compound  space group  system  measured  method  remark  result
Cd₈SeTe₇  #25  -  -  SCAN+rVV10  -  mean atomic volume 33.7 A^3/atom
RuNi₃Al₄  #123  -  -  hybrid DFT (HSE06)  -  mean atomic volume 12.1 A^3/atom
LiAgSn₂Te₂F₂  #115  -  -  PET-MAD-S 1.6 (machine-learned potential)  -  lowest zone-center optical phonon frequency (negative if imaginary) -96.99 cm⁻¹
C₄H₈I₄Sn  #114  +1% (110) biaxial strain  -  optPBE-vdW  -  ΔE vs. the undeformed cell 0.080 meV atom⁻¹; average of the two in-plane principal stresses (tension taken as positive) 0.167 GPa
Mo₄Cu₃  #69  [001] axis strained uniaxially by +2.4%  -  DFT (r2SCAN)  -  mean atomic volume 14.0 A^3/atom
CeScNi₂Bi₂  #115  -  -  PET-OMat-S (machine-learned potential)  -  bulk modulus B 80 GPa
TiNb2Ir4Al  R-3m  -  -  DFT (PBEsol)  -  N(E) within ~0.2 eV of EF 0.732 states/eV per atom
Cs₂Rh₂NiS₄  #8  -  -  PET-OMat-S (machine-learned potential)  -  bulk modulus B 23 GPa
MgTiN₂  #122  -  -  DFT-LDA  -  mean atomic volume 12.1 A^3/atom
Co₃Al₄  #139  -  -  r2SCAN+SOC  -  total magnetic moment per atom 0.51 Bohr magnetons per atom
lithium aluminum selenide (LiAlSe₂)  #122  -  -  AM05  -  formation enthalpy -1.08 eV per atom
FeRh₃Ni₃  #107  fixed FeCo₃Ni₃ cell  -  DFT (r2SCAN)  -  N(E) within ~0.2 eV of EF 1.019 states/eV per atom; spin polarization near EF -21.39 %; maximum spin magnetic moment on a single atom 2.860 Bohr magnetons
Ba₂HfGeO₆  #123  -  -  SevenNet-0 (machine-learned potential)  -  lowest zone-center optical phonon frequency (negative if imaginary) -216.0 cm⁻¹
TiAuAl  P63/mmc  +0.75% biaxial strain in the (10-10) plane  -  hybrid DFT (HSE06)  -  N(E) within ~0.2 eV of EF 0.574 states/eV per atom; ΔE vs. the undeformed cell 1.288 meV atom⁻¹; average of the two in-plane principal stresses (tension taken as positive) 1.918 GPa
TaNi₇  #225  -  -  PBEsol+DMFT  -  maximum long-time d-shell magnetic moment in the paramagnetic phase 0.373 Bohr magnetons; largest equal-time local magnetic moment of any d shell 1.057 Bohr magnetons; quasi-particle mass in units of the bare band mass 1.786
Mn₅Te₄  #87  FM  -  GAM  -  total magnetic moment per atom 2.50 Bohr magnetons per atom
silicon diphosphide (SiP₂)  #205  fixed GeP₂ cell  unstrained SiP2 (Pnma): optical gap 2.06 eV (5.5 K, A-exciton photoluminescence)  HSEsol  -  computed electronic band gap 0.00 eV
W₂TiS₂Se₂Te₂  #156  -  -  DFT-LDA  -  total magnetic moment per atom 0.00 Bohr magnetons per atom
Fe₂PdPtTe₈  #12  +2% (001) biaxial strain  -  optB86b-vdW  -  N(E) within ~0.4 eV of EF 0.736 states/eV per atom; spin polarization near EF -35.38 %; maximum spin magnetic moment on a single atom 0.829 Bohr magnetons
Ta₅Al  #65  [010] axis strained uniaxially by +0.75%  -  MACE-MPA-0 (machine-learned potential)  -  ΔE vs. the undeformed cell 0.484 meV atom⁻¹; σ (uniaxial, tension positive) 1.178 GPa
BaYLiTe₃  #11  -  -  AM05  doubtful: it includes the strain energy of another functional's geometry  formation enthalpy -1.45 eV per atom
KVHFCl₂  #47  -  -  SevenNet-0 (machine-learned potential)  -  mean atomic volume 20.8 A^3/atom
hexagonal niobium diboride  -  -  -  MACE-MPA-0 (machine-learned potential)  -  mean atomic volume 9.5 A^3/atom
Cu₃SO₄F  #215  -  -  DFT (r2SCAN)  -  N(E) within ~0.2 eV of EF 0.549 states/eV per atom